Crystal & Symmetry & Method & Remark & Result & expt. \\
\hline
ThC9 & P-3m1 & r²SCAN+rVV10 & - & cell volume per atom 10.2 Å3/atom & - \\
La2CdGeO6 & R-3 & DD-r²SCANH with spin-orbit coupling & - & calculated band gap 5.66 eV & - \\
Re₂Co₂BeSi & Cmcm, orthorhombic & r²SCAN & - & crystal density 13.25 g/cc; formation energy with respect to competing phases 17 meV per atom; E_coh 5.81 eV atom⁻¹; Fermi-level density of states 0.53 per eV per atom & - \\
LiMgBN2 & I-4m2 & HSE06 & - & calculated band gap 3.82 eV & - \\
ThOSe & P4/nmm & HSE06 & - & HSE06 band gap 1.61 eV & band gap = 1.65 eV (single crystal, single-crystal optical absorption) \\
Rb₂FeO₂ & I4/mmm, tetragonal & r²SCAN & - & ΔE_f -1.28 eV atom⁻¹ & - \\
Tl4TeO3 & P-1 & r²SCAN+rVV10 & - & crystal density 9.40 g/cc; E_coh 3.36 eV atom⁻¹ & - \\
Li₂YBiI₆ & P2₁/m, monoclinic & r²SCAN & - & cell volume per atom 37.4 Å3/atom & - \\
Cs2SrICl3 & Pnma & r²SCAN+rVV10 & - & ΔE_f -2.41 eV atom⁻¹ & - \\
Ba₃Al₂P₄ & C2/c, monoclinic & r²SCAN & - & magnetic moment per atom 0.00 μB/atom & - \\
Mn2RuBr7 & C2/m & r²SCAN+U+rVV10 & - & calculated min. direct gap 0.63 eV & - \\
Mn₃VPN₅ & P2₁, monoclinic & a test of r²SCAN's magnetic order (no splitting calculated) & - & mean altermagnetic spin-splitting energy calculated with the HSE06 hybrid functional 0.000 eV & - \\
KPrSiSe₄ & P2₁, monoclinic & HSE06 & 4f levels left out & calculated band gap 3.04 eV & - \\
K₂PdSb₂ & Cmcm, orthorhombic & r²SCAN+rVV10 & - & cell volume per atom 32.0 Å3/atom & - \\
FrAcSeBr₂ & Pnma, orthorhombic & r²SCAN+rVV10 & - & cell volume per atom 37.6 Å3/atom & - \\
NaTl3Te4 & I422 & HSEsol & - & calculated band gap 0.77 eV & - \\
H3Cl3O2 & Cm & rev-vdW-DF2 & - & ΔE_f -0.56 eV atom⁻¹ & - \\
ScMgMnCo3 & R3m & r²SCAN & - & cell volume per atom 14.2 Å3/atom & - \\
Pt₅SbTe₃Se & R3m, rhombohedral & r²SCAN & - & crystal density 11.48 g/cc; formation energy with respect to competing phases 37 meV per atom; E_coh 4.37 eV atom⁻¹; Fermi-level density of states 0.39 per eV per atom & - \\
LiCaN & F-43m & r²SCAN & - & G-modulus 20 GPa; Young's modulus 56 GPa & - \\
Bi₂FeCrO₆ & C2/m, monoclinic & r²SCAN+U & - & ΔE_f -1.68 eV atom⁻¹ & - \\
KTlMg₂F₆ & Fm3̄m, cubic & HSE06 & - & ΔE_f -3.16 eV atom⁻¹ & - \\
Cs₃SrCa₂Bi₃ & Cmme, orthorhombic & PBE & - & cell volume per atom 48.1 Å3/atom & - \\
BaY₂TiO₆ & P2₁, monoclinic & HSE06 & - & calculated min. direct gap 5.26 eV & - \\